Computed values

When KV4O5 in P1 is calculated with hybrid DFT (HSE06), the Eg^HSE06 is 1.54 eV.
We ran DFT (r2SCAN) on CsPtPb in F-43m and found that its net spin moment is 0.00 μ_B/atom.
When Cl2O in I41/amd, No. 141 is calculated with r2SCAN+D4, the density is 2.21 g/cm3.
When ScAuGa in P-62m is calculated with DFT (r2SCAN), the theoretical bandgap is 0.00 eV.
When HfVF6 in R-3 is calculated with r2SCAN+U, the density is 4.43 g/cm3 and the energy relative to competing phases is -1 meV/atom.
When RbAuBr3 in I4/mmm, No. 139 is calculated with PBEsol, harmonic, the lowest Γ-point optical phonon frequency (PBEsol, negative if imaginary) is 12 cm-1, the highest zone-centre vibrational frequency in PBEsol neglecting LO–TO splitting is 235 cm-1, the lowest phonon frequency at cell-doubling q-points (PBEsol, negative if imaginary) is 14 cm-1, the PBEsol frequency of the most unstable phonon mode (negative, or 0 if no mode is unstable) is 0 cm-1, the highest phonon frequency calculated with PBEsol is 236 cm-1 and the mean vibrational frequency calculated with the PBEsol functional is 79 cm-1.
When BAsTe3 in R3c, No. 161 is calculated with hybrid DFT (HSE06), the theoretical Eg (direct) is 1.59 eV.
When Ta3As2Te2 in R-3m (pair: As Te) is calculated with PET-MAD, in a cluster expansion on structures that the potential relaxed and DFT didn't, the antisite concentration at 1000 K from a cluster expansion fitted to a machine-learned potential is 0.0 % and the E_ord (MLIP-CE) is 245 meV/atom.
We ran hybrid DFT (HSE06) on rock salt EuTe in Fm-3m, No. 225 and found that its theoretical bandgap is 0.75 eV. In experiments on EuTe (Fm-3m), the band gap is 2.0 eV.
When KCu4S4 in Imm2, No. 44 is calculated with DFT (r2SCAN), the V/N is 18.3 Å³/atom.
We ran DFT (r2SCAN) on CrMoN2 in P63/mmc, No. 194 and found that its largest atomic magnetic moment is 1.79 μB, its μ_0M_s is 0.00 T, its absolute value of the spin polarization at EF is 0.0 % and its energetic preference for ferromagnetism over the lowest-lying alternative ordering is -175 meV per magnetic atom.
When YPt5 in P6/mmm, No. 191 is calculated with DFT (r2SCAN), the density is 16.33 g/cm3, the cohesive energy Ec is 6.16 eV/atom and the DOS(EF) is 0.657 per eV per atom.
We ran DFT (r2SCAN) on CsCo2F6 in Fd-3m and found that its largest atomic magnetic moment is 2.86 μB, its μ_0M_s is 0.00 T, its absolute value of the spin polarization at EF is 0.0 % and its energetic preference for ferromagnetism over the lowest-lying alternative ordering is -30 meV per magnetic atom.
We ran DFT (r2SCAN) on W6Co6Si in R-3m, No. 166 and found that its density is 15.11 g/cm3, its cohesive energy Ec is 6.28 eV/atom and its DOS(EF) is 0.59 per eV per atom.
We ran DFT (PBE) on HfZrNi in P4/mbm, No. 127 and found that its modulus of rigidity (G) is 18 GPa and its elastic modulus is 52 GPa.
When CsRbSn2I6 in Fm-3m is calculated with HSE06 with spin-orbit coupling, the ΔEg (smallest vertical gap minus band gap, HSE06 with SOC) is 0.00 eV and the HSE06 band gap reduction due to spin-orbit coupling is 0.43 eV.
We ran DFT (r2SCAN) on CoH in P63/mmc, No. 194 and found that its largest atomic magnetic moment is 1.53 μB, its μ_0M_s is 1.41 T, its absolute value of the spin polarization at EF is 76 % and its energetic preference for ferromagnetism over the lowest-lying alternative ordering is 34.7 meV per magnetic atom. When CoH (Fm-3m) is measured, the ordered moment is 1.3 μB (powder, for Co).
We ran r2SCAN linear response, Monte Carlo on CsPdF3 in Pm-3m (transition: Néel) and found that its T_N (linear response) is 733 K.
When TlCu2Se2 in I4/mmm, No. 139 is calculated with r2SCAN+rVV10, the density is 7.86 g/cm3, the energy relative to competing phases is -51 meV/atom, the cohesive energy Ec is 3.52 eV/atom and the DOS(EF) is 0.43 per eV per atom.
When MgMoB3 in Cmcm, No. 63 (ISPIN = 1) is calculated with DFT (r2SCAN), the density is 5.29 g/cm3, the cohesive energy Ec is 5.47 eV/atom and the DOS(EF) is 0.24 per eV per atom.
We ran DFT (PBE) on orthorhombic EuHfO3 and found that its largest atomic magnetic moment is 6.63 μB, its μ_0M_s is 0.00 T and its energetic preference for ferromagnetism over the lowest-lying alternative ordering is -4 meV per magnetic atom.
When ordered K0.5Na0.5Cl in I41/amd, No. 141 is calculated with r2SCAN+rVV10, the formation energy from the elements is -2.19 eV/atom.
When KNaHg2Cl6 in Pmc21, No. 26 is calculated with r2SCAN+rVV10, the formation energy from the elements is -1.39 eV/atom.
We ran r2SCAN+U on Ag2FeO4 in Fddd, No. 70 and found that its largest atomic magnetic moment is 3.61 μB, its μ_0M_s is 0.50 T, its absolute value of the spin polarization at EF is 96 % and its energetic preference for ferromagnetism over the lowest-lying alternative ordering is 51 meV per magnetic atom.